First-principles data

monoclinic Cu$_2$CdSnSe$_3$Te [Cm], -1% equibiaxial strain in (010)
functional: LAK
theoretical E$_{gap}$: 0.23 eV

GaBrI2 [P-1], at 2 GPa
functional: r²SCAN+D4
theoretical E$_{gap}$: 2.11 eV

rhombohedral Ti$_2$W$_3$ [R-3m], +2% equibiaxial strain in (0001)
functional: PBEsol
theoretical E$_{gap}$: 0.00 eV

B2 potassium hydride, +2.4% equibiaxial strain in (001)
functional: HSE06
theoretical E$_{gap}$: 3.07 eV

rhombohedral ScBiSbInO$_6$ [R3]
functional: HSE06
theoretical E$_{gap}$: 3.91 eV

rhombohedral barium nitride (Ba$_3$N$_2$) [R-3c]
functional: MS1
theoretical E$_{gap}$: 0.43 eV

tetragonal ordered CdS$_{0.5}$Te$_{0.5}$ [P-4m2], uniaxial strain ε = +2.4% along [100]
functional: B3LYP
theoretical E$_{gap}$: 1.54 eV

tetragonal PdNi$_3$Ge$_2$ [P4mm]
functional: HSE06
theoretical E$_{gap}$: 0.00 eV

orthorhombic La$_2$Br$_4$ICl [Amm2], +3.6% [010]/[100] shear strain
functional: PBEsol
theoretical E$_{gap}$: 2.36 eV

tetragonal sodium azide (NaN$_3$) [P4/mmm]
functional: r²SCAN
theoretical E$_{gap}$: 3.07 eV

monoclinic LaPbO$_2$Cl [P2$_1$/m]
functional: r²SCAN
theoretical E$_{gap}$: 3.62 eV

monoclinic Rb$_2$SBr$_4$I$_2$ [C2/m]
functional: GW (G₀W₀@HSE06)
theoretical E$_{gap}$: 2.37 eV

rhombohedral GaAlB$_2$N$_4$ [R3m]
functional: r²SCAN
theoretical E$_{gap}$: 3.24 eV

rhombohedral beryllium telluride (BeTe) [R-3m]
functional: HSE06+D3(BJ)
theoretical E$_{gap}$: 2.54 eV
experiment: BeTe (zinc blende, F-43m): band gap 2.8 eV (300 K, indirect, optical reflection)

Ruddlesden–Popper cesium tetrachlorocadmate [I4/mmm]
functional: HSE06
theoretical E$_{gap}$: 4.54 eV
experiment: Cs2CdCl4 (Ruddlesden-Popper n=1, I4/mmm): optical gap 4.91 eV (nanostructure, 11 nm, diffuse reflectance UV-vis)

rhombohedral In$_4$PAsSb$_2$ [R3m], under 0.5 GPa
functional: HSE06
theoretical E$_{gap}$: 0.00 eV